Calculated properties

crystal	symmetry	functional	volume [Å³/atom]	experiment
AgI	F-43m	r2SCAN+rVV10	34.6	volume 34.31 Å³/atom (diffraction)